* KRbH2 [P4/mmm]: vdW-DF-C09 cell volume per atom 20.3 A^3/atom
* L12 TiZn<sub>3</sub> [#221]: GGA-PBE cell volume per atom 14.7 A^3/atom; vs expt.: volume = 15.20 Å³/atom (diffraction)
* CaGa<sub>2</sub> [#194], 2 GPa: r²SCAN cell volume per atom 20.3 A^3/atom
* In<sub>2</sub>Ga<sub>2</sub>SeTe<sub>3</sub> [#42]: RPBE cell volume per atom 32.8 A^3/atom
* Ruddlesden–Popper Sr<sub>3</sub>V<sub>2</sub>O<sub>7</sub>: GGA-PBEsol cell volume per atom 12.1 A^3/atom
* MgPb2TeO6 [Fm-3m]: GGA-PBE cell volume per atom 13.2 A^3/atom; vs expt.: volume = 12.72 Å³/atom (diffraction)
* Hf3CN2 [C2/m], C2/m order with 44% unlike pairs: SevenNet-0 (machine-learned potential) cell volume per atom 12.0 A^3/atom
* ordered InP<sub>0.25</sub>As<sub>0.75</sub> [#8]: GGA-PBEsol cell volume per atom 27.5 A^3/atom
* KNiF<sub>3</sub> [#123], 1.5 GPa: r²SCAN cell volume per atom 12.6 A^3/atom
* Cd<sub>5</sub>HgSe<sub>3</sub>Te<sub>3</sub> [#8], -0.5% strain applied along the [100] axis: Stillinger-Weber (force field) cell volume per atom 30.7 A^3/atom
* HfTe<sub>2</sub> [#164]: DFT-LDA cell volume per atom 27.6 A^3/atom
* MoReS2Te2 [Imm2], +1.2% biaxial strain in the (001) plane: PET-OMAD-S (machine-learned potential) cell volume per atom 21.6 A^3/atom
* NaLiB<sub>2</sub>O<sub>4</sub> [#82], -3.6% strain applied along the [110] axis: GGA-PBE cell volume per atom 8.0 A^3/atom
* CsO [#225], 1 GPa: MACE-MPA-0 (machine-learned potential) cell volume per atom 29.8 A^3/atom; vs expt.: CsO (Immm) at ambient pressure: volume = 26.11 Å³/atom (diffraction)
* C40 WSi<sub>2</sub>, +0.75% (10-10) biaxial strain: GGA-PBEsol cell volume per atom 13.5 A^3/atom; vs expt.: unstrained WSi2 (I4/mmm): volume = 13.48 Å³/atom (diffraction)
* fluorite-type CoSi<sub>2</sub> [#225], -1% (111) biaxial strain: GFN1-xTB (tight binding) cell volume per atom 13.6 A^3/atom; vs expt.: unstrained CoSi2 (Fm-3m): volume = 12.87 Å³/atom (diffraction)
* Pb4GeSn3 [P2], -2% uniaxial strain along [001]: DFT-LDA cell volume per atom 33.3 A^3/atom
* greenockite (CdS): GGA-PBE cell volume per atom 26.2 A^3/atom; vs expt.: volume = 25.12 Å³/atom (diffraction)
* Na3OCl [Pm-3m]: r²SCAN cell volume per atom 17.8 A^3/atom; vs expt.: volume = 18.18 Å³/atom (diffraction)
* NbReS<sub>2</sub>Se<sub>2</sub> [#160]: PBE+D3(BJ) cell volume per atom 18.5 A^3/atom
* GeSc<sub>2</sub>Se<sub>2</sub>Te<sub>2</sub> [#160], 2 GPa: DFT-LDA cell volume per atom 24.8 A^3/atom
* GaFeO<sub>3</sub> [#221]: PBE+U (remark: doubtful) cell volume per atom 10.9 A^3/atom
* LiInTe<sub>2</sub> [#140]: GGA-PBE cell volume per atom 29.7 A^3/atom
* Sc<sub>2</sub>CN [#166]: PET-OMat-S (machine-learned potential) cell volume per atom 12.2 A^3/atom